Simulation summary

Task: estimate the GGA-PBEsol result for orthorhombic Fe2BaP2I2 (No. 71) (+0.5% [100] uniaxial strain).
Answer: volume 25.8 Å³/atom

Task: estimate the HSE06@PBE result for calcite-type InBO3 (R-3c).
Answer: calculated band gap 4.70 eV
Experimentally, it has a band gap of 5.4 eV (powder).

Q: What does SCAN give for BaAl4 (I4/mmm) (at 4 GPa)?
A: The volume is 22.0 Å³/atom.

Q: What does SevenNet-l3i5 (machine-learned potential) give for tetragonal ordered In0.25Ga0.5Sc0.25N (No. 111)?
A: The formation energy is -0.60 eV/atom.

Task: estimate the GGA-PBEsol result for NdMn2Si2 (I4/mmm) (+2% uniaxial strain along [001]).
Answer: density of states within about 0.2 eV of the Fermi level 1.526 states/eV per atom, spin polarisation near the Fermi level 57.12 %, largest spin moment on one atom 2.865 μB, energy relative to the unstrained cell 2.272 meV/atom and uniaxial stress, positive in tension 2.496 GPa
In the lab, unstrained NdMn2Si2 (I4/mmm) shows an ordered moment of 2.83 μB (for Nd, 1.6 K, neutron diffraction).

Q: What does PBE+D3(BJ) give for hexagonal YSbTe4 (No. 187)?
A: The density of states within about 0.2 eV of the Fermi level is 0.597 states/eV per atom.

Q: What does PET-OMAD-S (machine-learned potential) give for monoclinic K4Sb3Br3 (No. 8) (remark: without LO-TO splitting)?
A: The highest zone-center phonon is 201 cm-1.

Task: estimate the MACE-MPA-0 (machine-learned potential) result for rhombohedral SnCaSe2 (No. 166).
Answer: bulk modulus 49 GPa

Q: What does MACE-MPA-0 (machine-learned potential) give for monoclinic Zn3CaO4 (No. 6)?
A: The lowest optical phonon at the zone centre (negative if imaginary) is 81.37 cm⁻¹.

Task: estimate the PET-OMAD-S (machine-learned potential) result for ZrSi5N8 (I-4).
Answer: formation energy -1.12 eV/atom

Task: estimate the GGA-PBEsol result for TiTa (Cmmm) (+3% biaxial strain in the (001) plane, other dimensions held) (remark: without LO-TO splitting).
Answer: highest zone-center phonon 173 cm-1

Q: What does GGA-PBE give for In2B2N3Sb (Amm2)?
A: The mean distance to the nearest neighbour is 1.752 Å, the lattice constant a is 2.882 Å and the mean distance from the In site to its 2 nearest neighbours is 2.120 Å.